First-principles data

YbNiIn2 [Cmcm], -1% uniaxial strain along [010] by DFT (r2SCAN) => average volume per atom 20.6 Å³ per atom; vs measured: unstrained YbNiIn2 (Cmcm): volume 21.08 Å³/atom (diffraction)
beta-PdCu by DFT (r2SCAN) => DOS within ~0.2 eV of E$_F$ 0.850 states/eV per atom, ⟨v$_F$⟩ 3.345 10⁵ m/s, Hill-averaged shear modulus G$_H$ 51.39 GPa, Hill-averaged Young's modulus 140.4 GPa, C$_{11}$ 199.0 GPa, C$_{12}$ 161.5 GPa
orthorhombic ordered Ta$_{0.75}$Nb$_{0.25}$ [Cmcm, orthorhombic], +3.38% [001]/[100] shear strain by DFT (PBEsol) => DOS within ~0.2 eV of E$_F$ 1.333 states/eV per atom, strain energy E$_s$ 4.007 meV per atom, shearing stress 2.118 GPa
rhombohedral Y$_2$Ru$_3$Cu [R$\bar{3}$m, rhombohedral] by DFT (r2SCAN) => unit-cell edge length a 5.250 Å, unit cell dimension c 13.06 Å, D$_{calc}$ 8.700 g/cm^3, mean nearest-neighbour distance 2.778 Å, shortest Y nearest-neighbour distance 3.071 Å, longest Y–X distance (X = first-shell neighbor) 3.248 Å
tetragonal HfCo$_4$Ga$_3$ [I4/mmm, tetragonal] by PET-OMat-S (machine-learned potential) (remark: without LO-TO splitting) => highest-frequency Γ mode without LO–TO splitting 251 cm^-1
tetragonal W$_3$Pt$_2$Ni [P4/mmm, tetragonal] by DFT (PBEsol) => ΔE$_f$ -0.14 eV per atom
monoclinic NbWGe$_2$Si$_2$ [C2/m, monoclinic], pressurized to 2.5 GPa by SCAN => DOS within ~0.2 eV of E$_F$ 0.249 states/eV per atom
tetragonal Mn$_4$NbGa$_3$ [I4/mmm, tetragonal] by SCAN => DOS within ~0.2 eV of E$_F$ 0.427 states/eV per atom, spin polarization near E$_F$ -15.63 %, maximum local spin moment 3.399 μ_B
tetragonal MnCo$_2$PdNi$_4$ [P$\bar{4}$m2, tetragonal] by optPBE-vdW => DOS within ~0.2 eV of E$_F$ 1.404 states/eV per atom, spin polarization near E$_F$ -38.97 %, maximum local spin moment 2.943 μ_B
PuCd3 [Pm-3m] by HSE03 (remark: not the ground state; doubtful: the cells may be in different spin or electronic states, so their differences needn't come from the stated change) => DOS within ~0.4 eV of E$_F$ 1.203 states/eV per atom, maximum local spin moment 5.543 μ_B
GdAgOTe [P4/nmm] by PBEsol+U+SOC => hole effective mass (harmonic mean over directions) 0.281 m0, maximum local spin moment 6.816 μ_B, max. abs. orbital moment on a single atom 0.009 μ_B
trigonal KLi$_2$AcBi$_2$ [P$\bar{3}$m1, trigonal] by SevenNet-0 (machine-learned potential) => ΔE$_f$ -0.66 eV per atom
tetragonal RbAuF$_4$ [P4/mmm, tetragonal] by DFT-LDA => calculated bandgap energy 0.00 eV
monoclinic TiPtSe$_4$ [P2/m, monoclinic], pressurized to 1.5 GPa by r2SCAN+D3(BJ) => DOS within ~0.2 eV of E$_F$ 0.177 states/eV per atom
rhombohedral Ga$_2$B$_3$NSb$_4$ [R3m, rhombohedral] by DFT (r2SCAN) => ΔE$_f$ 0.58 eV per atom
BaAgAl2 [R-3m] by PET-OMat-S (machine-learned potential) => Hill-averaged shear modulus G$_H$ 21.50 GPa, Hill-averaged Young's modulus 54.60 GPa, C$_{11}$ 89.39 GPa, C$_{12}$ 31.75 GPa, C$_{13}$ 17.19 GPa, C$_{33}$ 57.63 GPa
CsPO2 [P3121] by hybrid DFT (HSE06) => calculated lowest direct bandgap 4.477 eV, hole effective mass (harmonic mean over directions) 1.492 m0
Ca2ZnS3 [P-3m1] by DD-PBE0 => calculated bandgap energy 3.54 eV
tetragonal CsMg$_4$Bi$_3$ [P4/mmm, tetragonal] by LAK => effective mass of electrons 0.07 m0
FePb2C6N6 [P-3] by DFT (r2SCAN) => effective mass of electrons 1.53 m0
CrB-type VB by r2SCAN+rVV10 => DOS within ~0.2 eV of E$_F$ 0.288 states/eV per atom, ⟨v$_F$⟩ 4.154 10⁵ m/s
tetragonal CaC$_2$ [I4/mmm, tetragonal] by DFT (PBEsol) => unit-cell edge length a 3.825 Å, unit cell dimension c 6.346 Å, D$_{calc}$ 2.293 g/cm^3, mean nearest-neighbour distance 1.688 Å, shortest C nearest-neighbour distance 1.262 Å, longest C–X distance (X = first-shell neighbor) 1.262 Å; vs measured: a = 3.87, c = 6.37 Å (C11 tetragonal), density 2.22 g/cm³ (tetragonal, 298 K)
rhombohedral Na$_2$ScInCl$_6$ [R3, rhombohedral], ordered, space group R3, 25% unlike pairs by DFT (r2SCAN) (remark: doubtful: it includes the strain energy of another functional's geometry) => energy difference ΔE with respect to the R3 arrangement having 100% dissimilar-atom pairs -4.874 meV per atom
chalcopyrite MgGeAs$_2$ by DFT (r2SCAN) => hole effective mass (harmonic mean over directions) 0.196 m0